Simulation summary

## bromellite (beryllium oxide), under biaxial strain of -0.5% in the (0001) plane
HSE06@PBE results
calculated Eg: 9.6 eV
measured: unstrained BeO (P63mc): band gap 10.4 eV

## zirconium tetrachloride (ZrCl4) (#13)
r²SCAN+rVV10 results
calculated Eg: 4.0 eV

## Sn2CuCoNb2 (#156), uniaxial strain ε = +4.5% along [1-100]
RPBE results
calculated Eg: 0.0 eV

## lutetium hexaboride (LuB6) (#221)
DFT (LDA) results
calculated Eg: 0.0 eV

## WTa3C4 (#10)
DFT-PBEsol results
calculated Eg: 0.0 eV

## wurtzite aluminum nitride, uniaxial strain ε = +0.5% along [0001]
GW (G0W0 from LDA) results
calculated Eg: 5.9 eV
measured: unstrained AlN (2H, P63mc): band gap 6.2 eV (direct)

## Sn5MgO6 (#8)
HSE06@PBE results
calculated Eg: 1.7 eV

## wolframite-type ScTaO4 (P2/c)
DFT-PBE results
calculated Eg: 4.0 eV

## Al2GaSb3 (#44)
hybrid DFT (HSE06) results
calculated Eg: 1.5 eV

## Pd4Se (P-421c), -1% biaxial strain in the (001) plane
DFT-PBEsol results
calculated Eg: 0.0 eV
measured: unstrained Pd4Se (P-421c): band gap 0 eV (a metal, no gap)

## Ti6CN5 (#10)
DFT (LDA) results
calculated Eg: 0.0 eV

## hexagonal lanthanum chloride (#176)
PBE0@PBE results
calculated Eg: 7.4 eV
measured: band gap 7.0 eV

## InGa5N6 (#10)
DFT-PBEsol results
calculated Eg: 0.0 eV

## Sn2ZrBa3O9 (#123)
PBE0@PBE results
calculated Eg: 3.5 eV

## Ge8S2Se5Te (#6), uniaxial strain ∥ [100]: +2%, transverse dimensions constant
rev-vdW-DF2 results
calculated Eg: 0.8 eV

## theta-aluminum oxide (#12)
DFT-PBEsol results
calculated Eg: 4.5 eV
measured: band gap 7.4 eV (θ)